K2HgPdF6 [Fm-3m, no. 225]; r2SCAN meta-GGA; volume: 17.0 Å³/atom
RbFe2OF5 [I41md, no. 109]; r2SCAN+U; magnetic moment: 0.00 μB/atom
LiCrTcO4 [Cmc21]; r2SCAN+U; magnetic moment: 0.43 μB/atom
Ba2CO2F4 [C2/m, no. 12]; r2SCAN meta-GGA; density: 3.80 g/cm³; energy above competing phases: 59 meV/atom; cohesive energy: 5.51 eV/atom
YBeSi [P63/mmc, no. 194]; r2SCAN meta-GGA; bulk modulus: 98 GPa
Bi3SbTe3 [R3m, no. 160]; r2SCAN+rVV10; density: 7.89 g/cm³; energy above competing phases: 1 meV/atom; cohesive energy: 2.76 eV/atom; states at Fermi level: 0.015 per eV per atom
YC2O4Cl3 [C2/m, no. 12]; r2SCAN+rVV10; magnetic moment: 0.00 μB/atom
Cs4FeN2I2 [Immm, no. 71]; r2SCAN+rVV10; magnetic moment: 0.00 μB/atom
LuWN3 [Pmc21, no. 26]; r2SCAN+rVV10; density: 11.49 g/cm³; energy above competing phases: 6 meV/atom; cohesive energy: 6.70 eV/atom
SrMnAsF [P4/nmm, no. 129]; r2SCAN+rVV10; theoretical least direct gap: 1.30 eV
LuZrCN [P4/mmm]; r2SCAN meta-GGA; magnetic moment: 0.00 μB/atom
Sr2RuN2 [I4/mmm, no. 139]; r2SCAN meta-GGA; volume: 19.2 Å³/atom
YbZrF6 [Fm-3m, no. 225]; the free ion's multiplets; free f ion's effective moment at 300 K: 0.00 μB
BrF5 (bromine pentafluoride) [Pnma, no. 62]; r2SCAN meta-GGA; volume: 15.2 Å³/atom
CoAlO3 [R-3, no. 148]; r2SCAN meta-GGA; density: 5.22 g/cm³; energy above competing phases: 49 meV/atom; cohesive energy: 5.64 eV/atom
P3O2I7 [Pm]; HSE06 hybrid DFT; theoretical least direct gap: 2.13 eV
LaGe2 [P-3m1]; DFT (PBE); formation energy: -0.65 eV/atom
NiAl2GeO6 [R3, no. 146]; r2SCAN meta-GGA; density: 5.20 g/cm³; energy above competing phases: 36 meV/atom; cohesive energy: 5.69 eV/atom
Li2RuSbO6 [Pnn2, no. 34]; a test of r2SCAN's magnetic order (no splitting calculated); mean altermagnetic splitting in HSE06: 0.000 eV
CdMo6S8 [P-1, no. 2]; r2SCAN meta-GGA; theoretical band gap: 0.00 eV [experiment: CdMo6S8 (Chevrel, R-3): band gap = 0 eV (a metal, no gap)]
RbFeO2 (rubidium ferrite) [Pna21, no. 33]; r2SCAN meta-GGA; largest atomic moment: 3.48 μB; magnetisation: 0.00 T; lead of parallel spins over the best other order: -476 meV per magnetic atom [experiment: RbFeO2 (Pbca): ordered moment = 3.925 μB (for Fe, neutron powder diffraction)]
LaScGe3 [P63/mmc]; r2SCAN meta-GGA; magnetic moment: 0.07 μB/atom
GdS2 (gadolinium disulfide) [P21/c, no. 14]; r2SCAN+rVV10; magnetic moment: 0.00 μB/atom
AsCl5 (arsenic pentachloride) [R3m, no. 160]; r2SCAN+D4; density: 2.27 g/cm³; energy above competing phases: 54 meV/atom
CuCd2AlTe4 [I-4, no. 82]; r2SCAN meta-GGA; density: 5.52 g/cm³; energy above competing phases: 4 meV/atom; cohesive energy: 2.83 eV/atom
GdLuO3 [R3c, no. 161]; DFT (PBEsol); electronic permittivity: 4.58; lowest optical vibration at Γ: 112 cm⁻¹; highest vibration at Γ, with the longitudinal shift: 599 cm⁻¹
RbBa2Nb3O10 [Cmcm, no. 63]; r2SCAN meta-GGA; volume: 15.5 Å³/atom
layered α-lithium metaaluminate; diffusion Monte Carlo on cohesion (with LDA's fixed nodes, against r2SCAN); correction by diffusion Monte Carlo to the cohesive energy: 0.01 eV per atom
CaMnF4 [I41/amd]; HSE06 hybrid DFT; theoretical least direct gap: 6.48 eV
RhVO4 (rhodium vanadate) [I41md, no. 109]; r2SCAN+rVV10; density: 6.00 g/cm³; energy above competing phases: 18 meV/atom; cohesive energy: 5.58 eV/atom
Cs2BiCl6 [Fm-3m, no. 225]; r2SCAN+rVV10; magnetic moment: 0.00 μB/atom
BaMgHg2O4 [I4/mcm, no. 140]; r2SCAN+rVV10; volume: 18.0 Å³/atom